Simulation summary

When hafnium zirconium nitride (Hf3Zr2N4) (#12) is calculated with DFT (r2SCAN), the volume is 13.1 Å³/atom.

When CdFe2O(PO4)2 (Pnma) is calculated with r²SCAN+U, the volume is 11.8 Å³/atom.

We ran DFT (r2SCAN) on scandium tantalum carbide (ScTaC) (#59) and found that its volume is 15.4 Å³/atom.

When Mo3S3I (R-3) is calculated with r²SCAN+rVV10, the volume is 20.1 Å³/atom.

When rhodium tin antimonide (Rh4SnSb3) (#6) is calculated with r²SCAN+rVV10, the volume is 18.3 Å³/atom.

We ran DFT (r2SCAN) on Ca2Pd2Pb (Fdd2) (no spin) and found that its volume is 23.7 Å³/atom.

When hafnium zirconium nitride (HfZrN2) (#166) is calculated with DFT (r2SCAN), the volume is 11.8 Å³/atom.

We ran r²SCAN+rVV10 on Nd2AgSe (R-3m) and found that its volume is 27.6 Å³/atom.

We ran hybrid DFT (HSE06) on Sc2SiO5 (#15) and found that its volume is 12.0 Å³/atom.

When actinium cobalt oxide (Ac3CoO6) (#36) is calculated with r²SCAN+U, the volume is 17.4 Å³/atom.

We ran DFT (r2SCAN) on intermetallic Cu3Au4 (#139) and found that its volume is 15.0 Å³/atom.

We ran r²SCAN+rVV10 on calcium bismuth selenide (Ca2Bi2Se5) (#164) and found that its volume is 27.8 Å³/atom.

When Sc5Bi4Te (I4/m) is calculated with DFT (PBEsol), the volume is 25.8 Å³/atom.

We ran DFT (r2SCAN) on scandium gallium tantalum oxide (Sc15GaTa16O64) (#5) and found that its volume is 11.6 Å³/atom.

When magnesium niobium nitride (MgNbN2) (#141) is calculated with DFT (r2SCAN), the volume is 10.2 Å³/atom.

We ran DFT (r2SCAN) on Ta (Pm-3m) (no spin) and found that its volume is 18.2 Å³/atom. Measurements on Ta (P-421m) find a volume of 18.44 Å³/atom (295 K, diffraction).

We ran r²SCAN+rVV10 on SrGe2P2 (#105) and found that its volume is 23.3 Å³/atom.

When ScInSe3 (Cmc21) is calculated with HSE06+D3, the volume is 24.2 Å³/atom.

When ScAg2Sn (P4/mmm) is calculated with DFT (r2SCAN), the volume is 19.9 Å³/atom.

We ran r²SCAN+rVV10 on cesium potassium bismuth bromide (Cs2KBi2Br9) (#164) and found that its volume is 37.4 Å³/atom.

When iron cobalt silicide (Fe2Co3Si) (#65) is calculated with DFT (r2SCAN), the volume is 11.1 Å³/atom.

When lithium tin selenide (Li2Sn2Se3) (#12) is calculated with r²SCAN+rVV10, the volume is 23.8 Å³/atom.

We ran DFT (r2SCAN) on cadmium zinc oxide (CdZnO2) (#166) and found that its volume is 15.1 Å³/atom.

We ran DFT (r2SCAN) on intermetallic HfRe2 (#194) and found that its volume is 17.1 Å³/atom.

When intermetallic Ru3AuAl4 (#47) is calculated with DFT (r2SCAN), the volume is 13.7 Å³/atom.

When Ni11Ge2Se4 (#99) is calculated with r²SCAN+rVV10, the volume is 13.6 Å³/atom.

When GaSiSb (#164) is calculated with r²SCAN+rVV10, the volume is 25.5 Å³/atom.

We ran DFT (r2SCAN) on Sm2Zr2O7 (Fd-3m) and found that its volume is 13.6 Å³/atom.

We ran DFT (r2SCAN) on Rh3Bi2S2 (C2/m) and found that its volume is 20.1 Å³/atom.

When BaGeTeO6 (P312) is calculated with hybrid DFT (HSE06), the volume is 14.6 Å³/atom.

We ran DFT (r2SCAN) on Zr3Co8Cu (R3m) and found that its volume is 13.4 Å³/atom.

When YNiGe2 (Cmcm) is calculated with DFT (PBEsol), the volume is 17.2 Å³/atom.